Formula  Symmetry  Case  Theory  Volume [Å³ per atom]  measured
BaTa₅Ni₃  C2/m, monoclinic  -  r2SCAN  21.7  -
CsBO₂  I4/mcm, tetragonal  -  r2SCAN  20.8  CsBO2 (R-3c): volume 18.71 Å³/atom (diffraction)
RbKAgO(NO₃)  Pca2₁, orthorhombic  -  r2SCAN  17.8  -
CoGaGeO₅  P-1, triclinic  -  r2SCAN+U  10.0  -
YIF₈  P2₁, monoclinic  -  r2SCAN+rVV10  16.0  -
GaSi₃N₅  P6₃/m, hexagonal  -  r2SCAN  10.6  -
Ti₂VCN₂  I4/mmm, tetragonal  non-spin-polarized  r2SCAN  9.3  -
Ni5Ga2P  Pbam  -  r2SCAN  11.3  -
Sr₂MgIn₂N₄  P2₁/m, monoclinic  -  r2SCAN  16.4  -
CoMnO3  R-3  -  r2SCAN  9.5  -
ScF₃  P6₃22, hexagonal  -  r2SCAN  13.6  ScF3 (Pm-3m): volume 16.15 Å³/atom (300 K, diffraction)
Co2Pd14S7  P-43m  -  r2SCAN  15.5  -
LaCoGa₆  P4/mmm, tetragonal  -  r2SCAN  17.9  -
Nb₈Fe₇IrSb₈  F-43m, cubic  -  r2SCAN  17.7  -
Ti₂MoAs₅  Cm, monoclinic  -  r2SCAN+rVV10  17.5  -
Rh₃WO₈  Immm, orthorhombic  -  r2SCAN  10.7  -
ReN₂  P-6m2, hexagonal  -  r2SCAN  9.4  -
FeTiAsSe₂  P6₃/mmc, hexagonal  -  r2SCAN+rVV10  19.5  -
Ni₃MoO₆  R-3, rhombohedral  -  r2SCAN+U  10.7  -
MgFeC₂  P6₃/mmc, hexagonal  -  r2SCAN  10.3  -
Sc₂GaO₄  C2/c, monoclinic  -  r2SCAN  13.2  -
Mn₂Ni  Pnma, orthorhombic  -  r2SCAN  12.9  -
Ti4B2N  Pmn21  -  r2SCAN  11.3  -
SrTiO  P2/c, monoclinic  -  r2SCAN  17.4  -
Zn₃O₂S  P2₁, monoclinic  -  r2SCAN+rVV10  13.8  -
TiF₄  I4/mmm, tetragonal  -  r2SCAN+U+rVV10  11.8  -
TiTaMn2  Fm-3m  -  r2SCAN  13.6  -
Hf₃WN₆  R-3, rhombohedral  -  r2SCAN  12.2  -
Ta₂Se₅  Pm, monoclinic  -  r2SCAN+rVV10  24.0  -
ThBC  P4₁22, tetragonal  -  r2SCAN  15.2  -
Ti2SnO4  C2/m  -  r2SCAN+U+rVV10  12.9  -
Ba₂NiRuTe₆  P2, monoclinic  -  r2SCAN  31.7  -